Compound & Symmetry & System & Functional & Remark & Volume per atom [Å³ per atom] & expt. \\
\hline
HfZrTi2N4 & R3m & - & PET-OMAD-S (machine-learned potential) & - & 10.5 & - \\
B2 ScAg & Pm$\bar{3}$m & - & LDA & - & 18.6 & volume = 19.86 Å³/atom (diffraction) \\
L10 NiFe & P4/mmm & at 1.5 GPa & PBE & - & 11.3 & NiFe (P4/mmm) at ambient pressure: volume = 11.49 Å³/atom (diffraction) \\
HfMoN$_2$ & P$\bar{6}$m2 & under biaxial strain of +1.2% in the (11$\bar{2}$0) plane & PBE & - & 11.2 & - \\
Nd$_2$NiO$_4$ & I4/mmm & - & PBEsol & - & 12.4 & volume = 12.96 Å³/atom (diffraction) \\
Ruddlesden-Popper Sr$_2$HfO$_4$ & I4/mmm & uniaxial [100] strain of +2% & LDA & - & 14.7 & - \\
Au$_3$Ag$_3$Sb$_2$ & P$\bar{6}$m2 & - & PET-OMat-S (machine-learned potential) & - & 19.9 & - \\
CuZr & Cmcm & - & MEAM (force field) & doubtful: it relaxed to a cell whose proportions differ from the given one's by over 8% & 17.6 & - \\
CrNbS$_4$ & P$\bar{6}$m2 & pressure: 2 GPa & rVV10 & doubtful & 17.7 & - \\
MoReSe$_4$ & P$\bar{6}$m2 & - & rev-vdW-DF2 & - & 20.2 & - \\
Ti$_2$SiGe$_3$ & P3m1 & - & PBE & - & 20.4 & - \\
In$_2$AlAsSb$_2$ & Imm2 & - & r2SCAN & - & 30.7 & - \\
Ta$_3$Si & P4$_2$/n & uniaxial [001] strain of +1.6% & r2SCAN & - & 16.9 & - \\
PbNdV$_2$O$_5$ & P4/mmm & - & PBEsol & - & 11.9 & - \\
Cr$_2$PBr$_2$I & Pmm2 & ferromagnetically ordered & LDA & - & 23.2 & - \\
PtPdSi & Amm2 & under biaxial strain of +1.6% in the (001) plane & PBEsol & - & 14.3 & - \\
ZrTi$_2$N$_2$O & I4mm & - & MACE-MPA-0 (machine-learned potential) & - & 10.8 & - \\
Co$_2$NiSi$_6$ & I4/mmm & - & PET-OMAD-S (machine-learned potential) & - & 12.6 & - \\
Mg$_5$ZnO$_6$ & C2/m & uniaxial [100] strain of -2.4% & CHGNet 0.3.0 (machine-learned potential) & - & 9.6 & - \\
LaNi$_2$P$_2$ & I4/mmm & - & SCAN & doubtful: it relaxed to a cell whose proportions differ from the given one's by over 8% & 15.8 & volume = 15.47 Å³/atom (diffraction) \\
Bi$_2$O$_2$Se & I4/mmm & uniaxial [001] strain of -2.4% & PBEsol & - & 18.0 & unstrained Bi2O2Se (I4/mmm): volume = 18.49 Å³/atom (diffraction) \\
LaScHf$_2$O$_7$ & Immm & C2 atomic arrangement with 67% mixed pairs & SevenNet-0 (machine-learned potential) & doubtful: the cells may differ in a second way, such as a distortion that only some of them made, so their differences needn't come from the stated change & 12.9 & - \\
HgZnSe$_2$ & P3m1 & pressure: 3 GPa & PET-OMat-S (machine-learned potential) & - & 25.6 & - \\
Pt2Cu3Al3 & P-6m2 & - & PBEsol & - & 14.7 & - \\
Ta$_2$CrN$_3$ & P$\bar{6}$2m & pressure: 6 GPa & LAK & - & 10.9 & - \\
Al2SbP & R-3m & - & PBE+D3(BJ) & - & 19.1 & - \\
Ti$_2$N$_2$O & Cmc2$_1$ & - & SevenNet-0 (machine-learned potential) & - & 16.5 & - \\
hexagonal WC & - & - & PBEsol & - & 10.3 & volume = 10.38 Å³/atom (300 K, diffraction) \\
AuSbTe$_2$ & P3m1 & - & PBEsol & - & 34.5 & - \\
Ba$_2$AlTaO$_6$ & Fm$\bar{3}$m & input structure in space group C2/m & RPBE & - & 13.3 & - \\
Y$_3$GaO$_6$ & Cmc2$_1$ & - & PBEsol & - & 13.0 & - \\
δ1-MoN & - & under biaxial strain of -3% in the (0001) plane & PBE & - & 9.9 & unstrained MoN (P63mc): volume = 10.01 Å³/atom (diffraction) \\